Computed values

* Sn4GeTe5 (I4): DFT (PBEsol) V/N 30.2 Å3/atom
* CsNaMg2Bi2 (P4mm): DFT (PBEsol) V/N 35.2 Å3/atom
* K4Na2PBi (Amm2): r2SCAN meta-GGA V/N 34.8 Å3/atom
* BaNi2Ga2 (I4/mmm, tetragonal): PET-OMat-S (machine-learned potential) V/N 19.7 Å3/atom
* Y3Cu4Zn2 (C2/m, monoclinic): PET-MAD-S 1.6 (machine-learned potential) V/N 18.7 Å3/atom
* HfZr2PtAuNiAl3 (Imm2, orthorhombic): r2SCAN meta-GGA V/N 17.3 Å3/atom
* Na5InO4 (Pmmn, orthorhombic): r2SCAN meta-GGA V/N 15.2 Å3/atom
* Cu4Mg2SiGeS8 (Amm2): DFT (PBEsol) V/N 18.7 Å3/atom
* In2AlGa3N6 (Pm, monoclinic): HSE06 hybrid DFT V/N 12.4 Å3/atom
* wurtz-stannite Ag2ZnSiS4: DFT (PBEsol) V/N 20.1 Å3/atom
* Mn3B4 (Immm, orthorhombic): DFT (PBEsol) V/N 7.7 Å3/atom [experiment: volume 8.24 Å³/atom (diffraction)]
* ScZr3N4 (Pm-3m, cubic): DFT (PBEsol) V/N 11.6 Å3/atom
* La4PtSeTeS (Imma): DFT (PBEsol) V/N 28.1 Å3/atom
* ZnSe (R-3m): PET-MAD-S 1.6+D3(BJ) (machine-learned potential) V/N 22.3 Å3/atom [experiment: ZnSe (F-43m): volume 22.76 Å³/atom (diffraction)]
* Ca4Au6In2Al7Ga (I-42m): DFT (PBEsol) V/N 20.4 Å3/atom
* SrMgAu2Zn2 (P-3m1, trigonal): r2SCAN meta-GGA V/N 21.1 Å3/atom